## rhombohedral ScGaO3 in No. 161
PBEsol results
average volume per atom: 10.6 Å³/atom

## beta-quartz silicon(IV) oxide, -1.2% biaxial strain in the (0001) plane
SevenNet-0 (machine-learned potential) results
average volume per atom: 13.9 Å³/atom
experiment: unstrained SiO2 (P6222): volume = 13.23 Å³/atom (diffraction)

## orthorhombic TaW in No. 65
PET-OMat-S (machine-learned potential) results
average volume per atom: 17.1 Å³/atom

## hexagonal Zn2PH in No. 187
PBEsol results
average volume per atom: 15.8 Å³/atom